Computed values

formula  symmetry  case  lab value  functional  remark  result
MgO$_2$  Pa$\bar{3}$, cubic  -  cohesive energy = 303.6 kcal/mol (single crystal, atomization enthalpy at 298.15 K)  diffusion Monte Carlo on cohesion (with LDA's fixed nodes)  -  atomisation energy per atom calculated with diffusion QMC 4.20 eV/atom
NaCu$_2$InI$_6$  C2/m, monoclinic  -  -  r2SCAN+rVV10  -  cell volume per atom 33 Å³ per atom
AlWO$_4$  C2/m, monoclinic  (20$\bar{1}$) slab, against: water  -  band alignment (HSE06, as a correction to r2SCAN)  -  HSE06 driving force for photocatalytic H₂ evolution at pH 7 -1.43 eV; VBM offset below the O₂/H₂O redox level at pH 7 (HSE06) 2.55 eV; lower of the HSE06 driving forces for hydrogen and oxygen evolution at pH 7 -1.43 eV
GdMg$_4$Pd$_5$  P4/m, tetragonal  -  -  DFT (r2SCAN)  -  calculated density 7.64 g/cm3; formation energy ΔE$_{cp}$ relative to the most competing phases 38 meV atom⁻¹; atomization energy per atom 3.84 eV/atom; total DOS at the Fermi energy 0.39 per eV per atom
Ca$_2$CoO$_4$  Pnma, orthorhombic  -  -  r2SCAN+U  -  formation energy from the elements -2.3 eV/atom
Cs$_2$Tl$_4$SbF$_9$  P1, triclinic  -  -  r2SCAN+rVV10  -  calculated density 6.86 g/cm3; formation energy ΔE$_{cp}$ relative to the most competing phases 34 meV atom⁻¹; atomization energy per atom 3.71 eV/atom
CaSnF$_4$  P4/nmm, tetragonal  -  -  HSE06+D3  -  calculated bandgap energy 4.3 eV
monoclinic Y2O3  C2/m  -  density = 5.41 g/cm³ (monoclinic, theoretical (X-ray) density); Y2O3 (Ia-3): cohesive energy = 7.257 eV per atom (heats of formation)  DFT (PBE)  -  calculated density 5.37 g/cm3; formation energy ΔE$_{cp}$ relative to the most competing phases 48 meV atom⁻¹; atomization energy per atom 7.08 eV/atom
RbLuHf$_2$O$_6$  Pmc2$_1$, orthorhombic  -  -  hybrid DFT (HSE06)  -  calculated lowest direct bandgap 6.00 eV
RbBiF6  R-3  -  -  DFT (r2SCAN)  -  calculated lowest direct bandgap 4.28 eV
Na$_2$SO$_4$  Fd$\bar{3}$m, cubic  -  Na2SO4 (Cmcm): volume = 12.57 Å³/atom (diffraction)  DFT (r2SCAN)  -  cell volume per atom 11 Å³ per atom
Y2Pd2In  P4/mbm  -  -  DFT (PBE)  -  cell volume per atom 22 Å³ per atom
SrNi$_2$AcO$_6$  Fm$\bar{3}$m, cubic  -  -  DFT (r2SCAN)  -  net spin moment 0.1 μB per atom
Fe$_3$CrO$_6$  R32, rhombohedral  -  -  r2SCAN+U  the magnetic order is undecided  net spin moment 0.4 μB per atom
Cu$_2$VO$_3$(PO$_4$)  Cm, monoclinic  -  -  DFT (PBEsol)  -  net spin moment 0.0 μB per atom
α-PbF2  Pnma  -  PbF2 (CaF2 type, Fm-3m): band gap = 5.0 eV (approximate)  hybrid DFT (HSE06)  -  calculated lowest direct bandgap 5.79 eV
SiO$_2$  I4/mcm, tetragonal  -  SiO2 (P42/mnm): optical gap = 8.75 eV (single crystal, 290 K, optical absorption threshold); SiO2 (phase not stated): density = 2.65 g/cm³ (crystalline)  hybrid DFT (HSE06)  -  calculated lowest direct bandgap 7.32 eV; calculated density 2.38 g/cm3; formation energy ΔE$_{cp}$ relative to the most competing phases 442 meV atom⁻¹
La5Re2O12  Cmmm  -  -  DFT (r2SCAN)  -  calculated density 7.17 g/cm3; formation energy ΔE$_{cp}$ relative to the most competing phases 65 meV atom⁻¹; atomization energy per atom 6.68 eV/atom; total DOS at the Fermi energy 0.20 per eV per atom
Mg2Ru3Ir2Si3  R-3m  -  -  DFT (r2SCAN)  -  cell volume per atom 13 Å³ per atom
Eu$_2$SiS$_4$  P2$_1$, monoclinic  -  Eu2SiS4 (P21/m): volume = 23.93 Å³/atom (100 K, diffraction)  DFT (PBE)  -  cell volume per atom 24 Å³ per atom
ordered PbTe$_{0.75}$Se$_{0.25}$  R3m, rhombohedral  -  -  r2SCAN+rVV10  -  calculated density 8.02 g/cm3; formation energy ΔE$_{cp}$ relative to the most competing phases 20 meV atom⁻¹; atomization energy per atom 3.34 eV/atom
Ti$_2$VSi$_6$  Cmcm, orthorhombic  -  -  DFT (r2SCAN)  -  formation energy from the elements -0.5 eV/atom
MoOF$_2$  P2/m, monoclinic  -  -  r2SCAN+U  -  calculated density 3.96 g/cm3; formation energy ΔE$_{cp}$ relative to the most competing phases 65 meV atom⁻¹
BaNdMo$_2$O$_6$  P4/mmm, tetragonal  -  -  DFT (PBE)  -  shear modulus μ 60 GPa; modulus of elasticity in tension 162 GPa
wolframite-type FeVO$_4$  -  -  FeVO4 (P-1): density = 3.6 g/cm³  r2SCAN+U  -  calculated density 4.76 g/cm3; formation energy ΔE$_{cp}$ relative to the most competing phases 26 meV atom⁻¹
W$_6$Co$_{16}$Si$_7$  Fm$\bar{3}$m, cubic  -  -  DFT (r2SCAN)  -  maximum atomic magnetic moment μ$_{max}$ 1.15 μB; saturation magnetisation μ_0M_s 0.60 T
Gd$_3$GaO$_6$  Cmc2$_1$, orthorhombic  -  volume = 13.90 Å³/atom (293 K, diffraction)  hybrid DFT (HSE06)  -  cell volume per atom 14 Å³ per atom
LiNbO3-type FeGaO$_3$  -  -  FeGaO3 (Pna21): ordered moment = 3.9 μB (for Fe, Fe1 site); FeGaO3 (orthorhombic Pc2_1n, Pna21): saturation moment per atom = 0.09 μB (ceramic, 5 K, vibrating sample magnetometry)  r2SCAN+rVV10  -  maximum atomic magnetic moment μ$_{max}$ 3.78 μB; saturation magnetisation μ_0M_s 0.00 T; lowest energy among non-FM spin configurations, referenced to FM -227 meV per magnetic atom
Lu4BiO4Br  Cmmm  -  -  DFT (r2SCAN)  -  net spin moment 0.0 μB per atom
Ta$_5$Nb$_5$B$_7$C$_3$  Amm2, orthorhombic  -  -  DFT (PBE)  -  formation energy from the elements -0.7 eV/atom
Y$_2$B$_3$C$_5$  Pmc2$_1$, orthorhombic  -  -  DFT (PBE)  -  cell volume per atom 10 Å³ per atom
LiCuS  P4/nmm, tetragonal  -  -  hybrid DFT (HSE06)  -  calculated lowest direct bandgap 2.51 eV